First-principles data

When Sc4Ga3N7 (C2/m) is calculated with r2SCAN, the hole eff. mass (directional harmonic avg.) is 0.543 mₑ. We ran MACE-MPA-0 (machine-learned potential) on α-Ti (P63/mmc) (at 12 GPa) and found that its cell volume per atom is 16.1 Å³ per atom. As measured, Ti (P63/mmc) at ambient pressure has a volume of 17.66 Å³/atom (diffraction). When CaCoO2 (P4/mmm) is calculated with MACE-MPA-0 (machine-learned potential), the lowest zone-center optical phonon frequency (negative if imaginary) is -55.37 cm-1. We ran PBE on SnBi2Se2S (Imm2) (-0.5% uniaxial strain along [010]) and found that its unit-cell edge length a is 4.634 Å, its length of lattice vector b is 6.044 Å, its cell parameter along the c axis is 11.73 Å, its theoretical density is 7.347 g/cc, its mean nearest-neighbor separation is 2.991 Å and its shortest Sn–X distance (X in the first shell) is 2.975 Å. When Nb4CN3 (Cmmm) is calculated with PBEsol, the cell volume per atom is 10.6 Å³ per atom. We ran r2SCAN on gallium phosphide and found that its calculated lowest direct band-gap energy E$_{dir}$ is 2.090 eV. Experiment gives it a smallest direct gap of 2.78 eV (E0 end point of the alloy series). When Al$_{2}$GaInSb$_{4}$ (P3m1, #156) is calculated with HSE06, the calculated energy gap is 0.51 eV. When V$_{4}$AgLuO$_{12}$ (P$\bar{1}$, #2) is calculated with r²SCAN+D3(BJ), the calculated lowest direct band-gap energy E$_{dir}$ is 1.623 eV. When zirconium monosilicide (Fm$\bar{3}$m, #225) is calculated with PW91, the single-crystal elastic constant C44 is 23.17 GPa. We ran PW91 on Cd$_{2}$Mg$_{2}$Te$_{3}$Se (C2, #5) ((001) in-plane biaxial strain of -1.5%) and found that its hole eff. mass (directional harmonic avg.) is 0.301 mₑ. We ran LDA on a sheet of GeO and found that its calculated lowest direct band-gap energy E$_{dir}$ is 2.061 eV. When Cu$_{3}$Ni$_{3}$Co$_{2}$ (P4mm, #99) ((110) in-plane biaxial strain of -1%) is calculated with SevenNet-0 (machine-learned potential), the cell volume per atom is 11.1 Å³ per atom. We ran MACE-MPA-0 (machine-learned potential) on vanadium monoxide (Pm$\bar{3}$m, #221) (same cell size and shape as NbO) and found that its K$_{0}$ is 115 GPa. When 8H-zinc sulphide ((0001) in-plane biaxial strain of -2%) is calculated with PBEsol+D3(BJ), the CBM effective mass is 0.17 mₑ. When unstrained ZnS (phase not stated) is measured, the electron mass is 0.28 m_e (at Γ). We ran LDA on hafnium oxysulfide (P2$_{1}$3, #198) and found that its hole eff. mass (directional harmonic avg.) is 0.592 mₑ. When GaAlCu$_{2}$O$_{4}$ (P312, #149) is calculated with PBE0 (remark: doubtful: it includes the strain energy of another functional's geometry), the E − E(P$\bar{3}$m1 ordering) is -4.145 meV/atom. When WCuBa$_{2}$Se$_{6}$ (I4/m, #87) is calculated with PBEsol, the heat of formation is -0.84 eV atom⁻¹. We ran PBEsol on Ta2AsP (Imm2) (-3% biaxial strain in the (001) plane) and found that its cell volume per atom is 15.8 Å³ per atom. We ran MACE-MPA-0 (machine-learned potential) on Fe3Co2Pd (P-3m1) (remark: without LO-TO splitting) and found that its maximum zone-center phonon frequency (no LO-TO splitting) is 254 cm-1. We ran rev-vdW-DF2 on FeBN2 (P-3m1) (at 8 GPa) and found that its cell volume per atom is 8.6 Å³ per atom. When a 2D sheet of SnTiHf$_{2}$S$_{8}$ is calculated with WC, the ionization energy is 6.30 eV. We ran r2SCAN on Pb$_{2}$SrBaO$_{6}$ (Pmma, #51) (67% unlike-species pairs, Pmma ordering) and found that its heat of formation is -1.94 eV atom⁻¹. When Mo$_{3}$WZr$_{2}$N$_{6}$ (P3m1, #156) ((11$\bar{2}$0) in-plane biaxial strain of -2%) is calculated with PET-OMat-S (machine-learned potential), the cell volume per atom is 10.6 Å³ per atom. When Ni$_{7}$Co$_{2}$Mn$_{3}$ (P2/m, #10) is calculated with PBEsol, the unit-cell edge length a is 4.953 Å, the length of lattice vector b is 3.466 Å, the cell parameter along the c axis is 7.783 Å, the theoretical density is 9.031 g/cc, the mean nearest-neighbor separation is 2.447 Å and the conventional unit-cell parameter β is 107.4 °.